DFT results

According to PBEsol, a neutral S-on-Pt antisite in a sheet of PtSSe (36-atom cell) has a computed widest gap in the density of states around E_F of 0.883 eV and a computed occupied-unoccupied gap of 0.883 eV.

At the PBE level, the neutral O_i defect in ordered Ge0.5Si2.5N4 [Pm, #6] (28-atom cell) shows a computed widest gap in the density of states around E_F of 3.761 eV and a computed occupied-unoccupied gap of 3.761 eV.

At the PBE level, Pb substituting for Li in LiCNS [P63mc] (1 in 8) shows a computed widest gap in the density of states around E_F of 2.711 eV and a computed occupied-unoccupied gap of 0.000 eV.

At the PBE level, 4H-silicon carbide [P6_3mc, #186] shows a computed widest gap in the density of states around E_F of 2.234 eV and a computed occupied-unoccupied gap of 2.234 eV. As measured, it has a band gap of 3.3 eV (4H, approximate).

According to HSEsol, ordered Bi2Se1.5Te1.5 [Cm, #8] has a computed widest gap in the density of states around E_F of 0.578 eV and a computed occupied-unoccupied gap of 0.578 eV.

According to HSE06@PBE, MgCd4ZnSe6 [Pm, #6] has a computed widest gap in the density of states around E_F of 1.843 eV and a computed occupied-unoccupied gap of 1.843 eV.

At the HSE06@PBE level, a neutral O vacancy (site 2 of 6) in Ga3AlO6 [Cm] (30-atom cell) shows a computed widest gap in the density of states around E_F of 3.993 eV and a computed occupied-unoccupied gap of 3.993 eV. Experiment gives Al0.5Ga1.5O3 (alloy, monoclinic beta, C2/m) a band gap of 5.15 eV (film, XPS energy loss onset).

At the optB88-vdW level, ordered Sn0.125Si0.375Ge0.5 [Pmm2, #25] shows a computed widest gap in the density of states around E_F of 0.237 eV and a computed occupied-unoccupied gap of 0.237 eV.

At the PBE level, As substituting for Te (site 2 of 2) in CsRbIn2Te4 [C2] (1 in 16) shows a computed widest gap in the density of states around E_F of 1.121 eV and a computed occupied-unoccupied gap of 0.208 eV.

According to vdW-DF-cx, the Cd_Ga defect (site 2 of 2) in ScGa2AlO6 [R3, #146] (1 in 8) has a computed widest gap in the density of states around E_F of 3.563 eV and a computed occupied-unoccupied gap of 0.000 eV.

At the HSE06@PBE level, the neutral V_O defect (next to 2 Ge and 1 Si) in ordered Ge0.5Si0.5O2 [Cmmm, #65] (24-atom cell) shows a computed widest gap in the density of states around E_F of 3.344 eV and a computed occupied-unoccupied gap of 3.344 eV.

At the PBEsol level, BAlN2 [P-4m2] (under -1% of biaxial strain in the (001) plane (on the ordered crystal's own axes)) shows a computed widest gap in the density of states around E_F of 3.001 eV and a computed occupied-unoccupied gap of 3.001 eV.